DFT results

## CsLi2F3 (I4/mmm, #139)
LDA results
theoretical band gap: 7.03 eV

## CsSrBiBr6 (P312, #149), -0.8% biaxial strain parallel to (11-20)
r2SCAN results
lattice constant a: 7.694 Å
lattice constant c: 7.821 Å
density: 3.733 g/cm³
mean distance to the nearest neighbour: 2.982 Å
shortest distance from Sr to its first shell of neighbours: 3.048 Å
longest distance from Sr to its first shell of neighbours: 3.052 Å

## LaIrAu (P-6m2)
PBEsol results
lowest optical phonon at the zone centre (negative if imaginary): 68.43 cm⁻¹

## Hf3PtSe8 (P-3m1, #164)
LDA results
theoretical smallest direct gap: 0.936 eV

## TiRu2RhAl2 (Cmmm), +1.2% uniaxial strain along [010]
PBEsol results
volume: 13.6 Å³/atom

## Ag2MnPbTe4 (I-42m, #121)
r2SCAN results
volume: 33.7 Å³/atom

## Al6BP7 (R3m)
PBEsol results
lowest optical phonon at the zone centre (negative if imaginary): 55.67 cm⁻¹
mean lattice thermal conductivity at 300 K: 17.53 W/(m K)
lattice thermal conductivity across the c axis at 300 K: 17.14 W/(m K)
lattice thermal conductivity along the c axis at 300 K: 18.31 W/(m K)
mean lattice thermal conductivity at 300 K with a single isotope of each element: 17.54 W/(m K)

## Ti2TaBi (P4/mmm, #123)
PBEsol+DMFT results
largest lasting moment of a d shell in the paramagnet: 0.147 μB
largest instantaneous moment of a d shell: 1.650 μB
mass enhancement of the quasiparticles: 1.154

## Hf2TiAlC4 (Pmmm, #47)
PET-OMAD-S (machine-learned potential) results
volume: 11.2 Å³/atom

## CdZnPb2As4 (I-4, #82)
r2SCAN results
volume: 28.3 Å³/atom

## Sr2Ir (Fm-3m, #225)
LDA results
bulk modulus: 48 GPa

## IrPtSn4 (P4/mmm, #123), -0.8% biaxial strain parallel to (001)
SG4 results
energy relative to the unstrained cell: 0.783 meV/atom
mean in-plane stress, positive in tension: -1.085 GPa

## ZrNi6Al (P4/mmm, #123), 8 GPa
r²SCAN+SOC results
density of states within about 0.2 eV of the Fermi level: 0.678 states/eV per atom

## GdIr2Ga2 (I4/mmm, #139)
HSE06 results
bulk modulus: 143 GPa

## TiSiC2 (P3m1, #156)
PBEsol results
elastic constant C13: 136.6 GPa
elastic constant C33: 187.5 GPa
elastic constant C44: 71.86 GPa
Poisson's ratio (Hill average): 0.311
longitudinal speed of sound in a polycrystal: 8.848 km/s
transverse speed of sound in a polycrystal: 4.634 km/s

## SrMg2Se3 (Immm, #71), in the CaMg2Se3 lattice
r2SCAN results
lowest optical phonon at the zone centre (negative if imaginary): 58.88 cm⁻¹
mean electronic relative permittivity: 5.616
long-wavelength refractive index (mean over directions): 2.370

## Ga2Al3P5 (Cm, #8), in the Ga2Al3As5 lattice
PBEsol results
static permittivity: 12.6

## Ag2InSnSb2 (R3m)
PBEsol results
volume: 25.0 Å³/atom

## LiAgGa2S4 (I-4, #82)
PBEsol results
hole mass (harmonic mean over directions): 0.665 m_e
shear modulus (Hill average): 22.34 GPa
Young's modulus (Hill average): 59.35 GPa
elastic constant C11: 77.67 GPa
elastic constant C12: 46.09 GPa

## NaGaBr3 (C2/m, #12)
PET-OMat-S (machine-learned potential) results
remark: doubtful: it relaxed to a cell whose proportions differ from the given one's by over 8%
energy of formation: -1.24 eV/atom

## LuRh2PtB (P4/mmm, #123)
PBEsol+DMFT results
theoretical band gap: 0.00 eV

## Zn3Ga2Se6 (R3, #146), +2% [0001] uniaxial strain, lateral dimensions fixed
r2SCAN results
theoretical band gap: 1.68 eV

## BaZnCO3F2 (P6_3/m, #176)
r²SCAN+D4 results
volume: 12.4 Å³/atom
expt.: volume = 12.56 Å³/atom (diffraction)

## Ta3Ti2CN4 (P-6m2, #187)
PET-OMat-S (machine-learned potential) results
lowest optical phonon at the zone centre (negative if imaginary): 68.66 cm⁻¹

## B2NP (P-4m2, #115), -1% strain applied along the [001] axis
LDA (VWN) results
theoretical smallest direct gap: 0.435 eV

## Mo2Al3 (Fdd2, #43)
HSE06 results
theoretical band gap: 0.00 eV

## TaTi2Ru (P4/mmm)
HSE06 results
theoretical band gap: 0.00 eV

## Ca2AuO2Br (R-3m, #166)
PBEsol results
bulk modulus: 62 GPa

## Ti3PbB (Pm-3m, #221)
optB88-vdW results
energy of formation: -0.35 eV/atom

## BaTiMnAs2O (Pmmm, #47)
AM05+U results
density of states within about 0.2 eV of the Fermi level: 0.247 states/eV per atom
spin polarisation near the Fermi level: 12.94 %
largest spin moment on one atom: 4.266 μB

## Sc2HfN2 (R-3m)
PBEsol results
remark: without LO-TO splitting
top optical phonon: 524 cm-1

## MAX-phase Nb2GaC, +0.8% biaxial strain parallel to (10-10)
CHGNet 0.3.0 (machine-learned potential) results
volume: 14.8 Å³/atom